First-principles data

Compound	Space group	System	experiment	Theory	Mean atomic volume [Å^3/atom]
SnZn₂O₃	C2, no. 5	-	-	DFT (PBE)	14.6
NaMgP	P6₃mc, no. 186	-	-	DFT (PBEsol)	24.6
Na₂SrGeS₄	I4̄2m, no. 121	-1.5% uniaxial strain along [001]	unstrained Na2SrGeS4 (R3c): volume 23.15 Å³/atom (296 K, diffraction)	DFT (PBEsol)	23.4
HfWN₂	P6̄, no. 174	-	-	SevenNet-l3i5 (machine-learned potential)	11.8
CoFePt₂Ni₄	Pmmm, no. 47	+1.6% biaxial strain in the (001) plane	-	MACE-MPA-0 (machine-learned potential)	12.6
Pt₇Ni	P2/m, no. 10	-2% biaxial strain in the (001) plane	-	MEAM (force field)	14.4
Mg₂CdZnS₄	I4̄2m, no. 121	+2.4% biaxial strain in the (001) plane	-	DFT-LDA	22.1
In₃Ag₅O₄	C2/m, no. 12	-	-	DFT-LDA	17.9
zircon thorium germanate	-	-2% uniaxial strain along [100]	unstrained ThGeO4 (I41/amd): volume 14.24 Å³/atom (diffraction)	r2SCAN+rVV10	14.1
ordered Al₀.₇₅In₀.₂₅P	P4̄3m, no. 215	-0.5% uniaxial strain along [001]	-	PBE+D3(BJ)	21.7
Ga₅P₂As₂Sb	R3m, no. 160	-	-	DFT-LDA	22.3
ZnFeNiO₄	Imma, no. 74	-1% biaxial strain in the (100) plane	-	CHGNet 0.3.0 (machine-learned potential)	10.6
tellurium-I	-	+0.8% uniaxial strain along [11-20]	unstrained Te (P3121): volume 34.00 Å³/atom (diffraction)	WC	31.9
SbVC₂	P6₃mc, no. 186	-	-	DFT-LDA	13.5
alpha-Ga₄GeO₈	C2/m, no. 12	at 6 GPa	Ga4GeO8 (C2/m) at ambient pressure: volume 10.84 Å³/atom (diffraction)	DFT (PBE)	10.9
PtNi3Si4	P21	+1.5% uniaxial strain along [001]	-	DFT (PBE)	13.1
Si₃CSn₂	P3m1, no. 156	at 8 GPa	-	DFT (PBE)	17.3
Nb₂CN	R3̄m, no. 166	+2.4% biaxial strain in the (0001) plane	-	DFT-LDA	10.9
ordered Mg₀.₂₅Zn₀.₇₅O	Pm, no. 6	-	-	rigid-ion Morse (force field)	11.7
zinc-blende indium antimonide	-	-	volume 34.12 Å³/atom (diffraction)	DFT-LDA	33.7
Ni₂ZnSn₆	P4/mbm, no. 127	-	-	DFT (PBE)	21.2
La₂PtAlGe₂	Imm2, no. 44	-	-	DFT (PBE)	23.6
Ga₂AlP₃	I4̄m2, no. 119	-0.75% biaxial strain in the (001) plane	-	DFT (PBEsol)	20.1
SrPbZr2O6	Pmm2	+1.5% uniaxial strain along [010]	-	SevenNet-l3i5 (machine-learned potential)	15.2
MnFePd₃Ni₃	P4̄m2, no. 115	-2% biaxial strain in the (001) plane	-	PET-OMat-S (machine-learned potential)	12.9
chalcopyrite cadmium silicon phosphide	-	-	-	PET-MAD-S 1.6 (machine-learned potential)	21.2
Li2TaNbO6	R3	+2.4% biaxial strain in the (0001) plane	-	PET-OMAD-S (machine-learned potential)	10.9
IrIn₆Si₂O₈	Fm3̄m, no. 225	-	-	DFT (PBE)	15.3
CoZnAsBr	R3m, no. 160	-	-	DFT-LDA	19.2
cubic cesium lead bromide	Pm3̄m, no. 221	-0.8% uniaxial strain along [111]	unstrained CsPbBr3 (Pm-3m): volume 40.45 Å³/atom (diffraction)	r2SCAN meta-GGA	41.9
Rb₃Mn₂O₄	Cmcm, no. 63	-	-	PBE+U	20.6
Pb2Sn2S2TeSe	Pmm2	+2% biaxial strain in the (001) plane	-	DFT (PBE)	30.8